Mg2InPN4 in Pmn21 by EV93 => average electron effective mass 0.30 m₀
Bi3AlSe6 in R3m by r2SCAN+D3(BJ) => hole effective mass (harmonic mean over directions) 0.432 m₀
AgInSe<sub>5</sub>Zn<sub>3</sub> in P1, on the lattice of AgZn3InS5 by PBEsol (remark: doubtful) => mean long-wavelength refractive index 2.870
AsAuBa<sub>2</sub> in R-3m by LDA => average electron effective mass 0.25 m₀
zinc blende gallium antimonide, -3% biaxial strain in the (110) plane by r2SCAN => calculated minimum direct energy gap 0.522 eV [experiment: unstrained GaSb (ZnS type, F-43m): band gap 0.7 eV (298 K)]
Mo<sub>2</sub>P<sub>4</sub>TaTi in Pmm2 by mBEEF => density of states N(E) averaged over approximately E<sub>F</sub> ± 0.2 eV 0.328 states/eV per atom
Se (selenium) in Cmcm by HSE06+D3 (remark: without LO-TO splitting) => highest phonon wavenumber at q = 0 (without LO–TO splitting) 408 cm-1 [experiment: Se (trigonal, P3121): highest zone-centre phonon 233 cm⁻¹ (vibrational spectroscopy)]
Au<sub>2</sub>CuNb<sub>3</sub>Zn<sub>6</sub> in Cmmm, -3.6% uniaxial strain along [010] by LDA => density of states N(E) averaged over approximately E<sub>F</sub> ± 0.4 eV 0.421 states/eV per atom
SiTe2 in Ibam, +0.75% biaxial strain in the (001) plane by HSE06+D3(BJ) => calculated minimum direct energy gap 0.684 eV, E(ε) − E(0) 0.403 meV per atom, average in-plane stress (tensile positive) 0.248 GPa
FeNiPt in I4mm, +2.4% biaxial strain in the (110) plane by SCAN => density of states N(E) averaged over approximately E<sub>F</sub> ± 0.2 eV 0.680 states/eV per atom, ⟨v<sub>F</sub>⟩ 4.762 10⁵ m/s, spin polarisation near the Fermi level -52.14 %, highest spin magnetic moment among all atomic sites 3.175 μB
AsBiP<sub>2</sub>Sc<sub>4</sub> in P2/m by HSE06 => calculated bandgap energy 0.00 eV
C<sub>2</sub>GaGeMo<sub>4</sub> in P-6m2 by r2SCAN => average volume per atom 13.3 Å³ per atom
scheelite-type yttrium orthovanadate by r2SCAN+D3(BJ) => ε<sub>s</sub> 15.3 [experiment: YVO4 (I41/amd): static permittivity 9.9 (polycrystal, microwave dielectric measurement)]
Al<sub>8</sub>Sc<sub>3</sub>Y in P3m1 by r2SCAN => phonon contribution to the basal-plane electrical resistivity at 300 K 20.37 micro-ohm cm, phonon contribution to the c-axis resistivity at 300 K 18.65 micro-ohm cm, electron-phonon coupling constant λ 0.270, 300 K electron mean free path 8.514 nm
AgCuNb in P6<sub>3</sub>/mmc by r2SCAN => enthalpy of formation 0.15 eV per atom
AuBiCaSr in F-43m by N12 => bulk modulus B<sub>0</sub> 40 GPa